How well do first-principles methods describe C16H2Br2F10N4 (P-1)?

Volume: experiment: 12.45 Å³/atom (100 K, diffraction) | calculated: r²SCAN+rVV10 11.86 Å³/atom; vdW-DF2 12.56 Å³/atom; HSE06+D3 12.74 Å³/atom; rVV10 12.1 Å³/atom; PET-OMat-S+D3(BJ) (machine-learned potential) 12.84 Å³/atom; r²SCAN+D4 12.24 Å³/atom; r²SCAN+D3(BJ) 12.21 Å³/atom